First-principles data

ZrS2 (P21/c), (010) surface, 12.7 Å film; PBE0@PBE; E_vac − E_VBM: 5.0 eV [experiment: ZrS2 (P-3m1): ionisation energy = 6.9 eV (single crystal, (001) face, photoemission threshold)]
GeSb2Se2Te2 (R3m), neutral Te vacancy (3-fold site), 28-atom cell, from the pure elements; DFT-PBE (remark: doubtful: it includes the strain energy of another functional's geometry); E_f: 1.4 eV
1T-tantalum disulphide, sheet, 4L; PBE+D3(BJ); average nearest-neighbor distance: 2.467 Å; height difference Δz between the highest and lowest atoms: 20.48 Å; average spacing between adjacent layers: 5.793 Å
C54 titanium disilicide, substitutional Ta on the Ti site (Ta_Ti), 1 out of 12; DFT-PBE; lattice parameter a: 4.811 Å; b-axis lattice constant: 8.269 Å; unit-cell edge length c: 8.568 Å; mean distance between the dopant and its 10 nearest neighbours: 2.708 Å; relative change in volume per atom: 0.290 %
t-hafnium dioxide(1 0 0) surface, 9.0 Å thick film; RPBE; theoretical band-gap energy: 3.1 eV [experiment: bulk HfO2 (phase not stated): band gap = 5.6 eV]
CoPt2Cu(1 1 0) surface (Pmmm), 6.5 Å thick film; DFT-r2SCAN (remark: doubtful: it includes the strain energy of another functional's geometry); surface energy σ: 1.7 J/m²
defect chalcopyrite mercury selenogallate; HSE06@PBE; theoretical largest spacing between adjacent energy levels near the Fermi level: 1.893 eV; theoretical energy of the lowest unoccupied state relative to the highest occupied state: 1.893 eV [experiment: band gap = 1.95 eV (single crystal, photoelectric measurements)]
BaSrZnWO6 (F-43m); DFT (LDA); volume: 13 Å^3/atom
PbCdSTe(11-20) surface (R3m), 4.3 Å thick film; DFT-PBE; CBM depth below vacuum: 3.1 eV
PtNiAl3(11-20) surface (P3m1), 8.2 Å thick film; DFT (LDA) (remark: doubtful: it includes the strain energy of another functional's geometry); surface energy σ: 1.8 J/m²
ordered InSe0.5S0.5 (P63mc), sheet, number of layers: 1; PBE+D3(BJ); average nearest-neighbor distance: 2.597 Å; height difference Δz between the highest and lowest atoms: 5.287 Å; lattice parameter a: 3.944 Å
tetragonal lead(II) tungstate(0 0 1) surface, 6.0 Å thick film; DFT-r2SCAN; surface energy σ: 0.3 J/m²
Be2YTaSi2 (P-3m1); PET-OMat-S (machine-learned potential); E_f: -0.5 eV/atom
ordered In0.2Ga0.8P(11-20) surface (R3m), 3.9 Å thick film; LAK; theoretical band-gap energy: 2.3 eV
rutile-type ZrO2 (P42/mnm), (100) surface, 12.3 Å film; HSE06@PBE; CBM depth below vacuum: 3.1 eV [experiment: ZrO2 (phase not stated): electron affinity = 2.5 eV]
theta-tantalum(III) nitride(11-20) surface (P-6m2), 5.9 Å thick film; PET-MAD-S 1.6 (machine-learned potential); surface energy σ: 3.3 J/m²